Calculated properties

Within GGA-PBEsol, Co7Zr in P-6m2, #187 is found to have a transverse speed of sound in a polycrystal of 2.776 km/s and an elastic Debye temperature of 411.8 K.

Within r²SCAN+rVV10, Ba4Ni in Pm-3m is found to have a density of states within about 0.2 eV of the Fermi level of 0.786 states/eV per atom.

Sb4Se7Si in P-3m1, #164 (on the lattice of SiSb4Te7) was studied in optB88-vdW (remark: doubtful: the gap is so narrow that the bands may be crossed or inverted), where its calculated smallest direct gap equals 0.476 eV.

Within HISS, La4AlSbSe2 in P2/m is found to have a calculated band gap of 0.0 eV.

Ag2SiO3 in P212121 (-1.6% uniaxial strain along [010]) was studied in r²SCANh, where its calculated smallest direct gap equals 1.708 eV.

AlHf2N5TiW in Imm2, #44 was studied in r²SCAN, where its density of states within about 0.2 eV of the Fermi level equals 0.369 states/eV per atom.

Within r²SCAN, AgCuNb4W2 in R-3m, #166 is found to have a bulk modulus of 200 GPa.

Within GFN1-xTB (tight binding), C3Ge2 in R3m, #160 (at 2 GPa) is found to have a calculated band gap of 0.0 eV.

CoMnRhSi in F-43m, #216 (-1% biaxial strain in the (001) plane) was studied in LDA, where its orbital moment of the most magnetic element equals 0.034 μB.

K5AuO2Se in P4/mmm was studied in GGA-PBEsol, where its calculated smallest direct gap equals 1.621 eV.

HfMoS6V in P312, #149 was studied in r²SCAN+D3(BJ), where its spin polarisation near the Fermi level equals 97.94 % and its largest spin moment on one atom equals 1.497 μB.

AlMn3 in P6_3/mmc, #194 (on the lattice of Mn3Ga) was studied in HSE, where its calculated band gap equals 0.0 eV.

Within r²SCAN, CdS4Sn3 in Pm-3m, #221 is found to have a density of states within about 0.2 eV of the Fermi level of 0.130 states/eV per atom, a shear modulus (Hill average) of 31.70 GPa, a Young's modulus (Hill average) of 81.57 GPa, an elastic constant C11 of 143.6 GPa, an elastic constant C12 of 23.83 GPa and an elastic constant C44 of 20.10 GPa.

GaInN2Y4 in P-6m2, #187 was studied in r²SCAN, where its elastic constant C33 equals 164.1 GPa, its elastic constant C44 equals 59.15 GPa, its Poisson's ratio (Hill average) equals 0.253, its longitudinal speed of sound in a polycrystal equals 5.383 km/s, its transverse speed of sound in a polycrystal equals 3.096 km/s and its elastic Debye temperature equals 373.9 K.

Within PBEsol+DMFT, Co3MnNi3Pt in Amm2, #38 is found to have a largest lasting moment of a d shell in the paramagnet of 3.300 μB and a largest instantaneous moment of a d shell of 3.521 μB.

Within GGA-PBEsol, FeO6Sr2Ta in P4/mmm, #123 (+1% biaxial strain in the (001) plane) is found to have a volume of 12 Å³ per atom. In the lab, unstrained FeO6Sr2Ta (P21/c) shows a volume of 12.57 Å³/atom (diffraction).

InB3SbAs3 in P1 was studied in GGA-PBEsol, where its lowest optical phonon at the zone centre (negative if imaginary) equals 41.43 cm⁻¹.

Within r²SCAN, GaMn3 in Pmm2, #25 is found to have a bulk modulus of 79 GPa.

C48H20I4 in P-1, #2 was studied in OFR2, where its calculated band gap equals 2.1 eV.

Within LDA, Hf2N4VZr in Pmmm, #47 (at 9 GPa) is found to have a density of states within about 0.2 eV of the Fermi level of 0.497 states/eV per atom and a largest spin moment on one atom of 0.000 μB.

Within HSE, PSeSn in Pnna, #52 (-2% biaxial strain in the (001) plane) is found to have a calculated smallest direct gap of 2.305 eV.

Within HSE, SnSi3S8 in C2 is found to have a calculated band gap of 3.5 eV.

Within r²SCAN+SOC, AgZnGa2 in Cmcm is found to have a density of states within about 0.2 eV of the Fermi level of 0.276 states/eV per atom.

NaCl3 in R-3m (+0.5% uniaxial strain along [1-100]) was studied in HSE, where its calculated band gap equals 3.7 eV.

anatase-type O2Sn was studied in vdW-DF-cx, where its calculated smallest direct gap equals 2.108 eV. When O2Sn (rutile, P42/mnm) is measured, the band gap is 3.5 eV.

XA-type CoFe2Si (+3% biaxial strain in the (001) plane) was studied in LDA, where its density of states within about 0.2 eV of the Fermi level equals 0.506 states/eV per atom, its mean Fermi velocity equals 3.436 10⁵ m/s, its spin polarisation near the Fermi level equals 1.37 %, its largest spin moment on one atom equals 2.494 μB, its magnetocrystalline anisotropy (positive for an easy axis) equals -0.013 meV/atom and its magnetocrystalline anisotropy per volume (positive for an easy axis) equals -0.199 MJ/m³.

Within HSE06+D3, Xe in P6_3/mmc, #194 is found to have a calculated band gap of 7.4 eV. Measurements on Xe (solid) find a band gap of 9.3 eV (direct).

Within r²SCAN, Pt2AuSn4 in R-3m is found to have a lattice constant a of 4.401 Å, a lattice constant c of 27.67 Å, a density of 11.40 g/cm³ and a mean distance to the nearest neighbour of 2.753 Å.

V4Zn2O9 in P1 was studied in PBE+U, where its net moment equals 0.4 μB per atom.

CaNiO2 in P4/mmm, #123 was studied in WC, where its density of states within about 0.2 eV of the Fermi level equals 0.579 states/eV per atom, its mean Fermi velocity equals 2.437 10⁵ m/s, its spin polarisation near the Fermi level equals -50.24 % and its largest spin moment on one atom equals 0.326 μB.

Nb5MoCo4 in P4/mmm was studied in r²SCAN (remark: doubtful: a missing or small moment may come from starting with too little spin, or none), where its energy of formation equals 0.1 eV per atom.

AgGa2InSc4 in R-3m, #166 (at 4 GPa) was studied in MACE-MPA-0 (machine-learned potential), where its volume equals 19 Å³ per atom.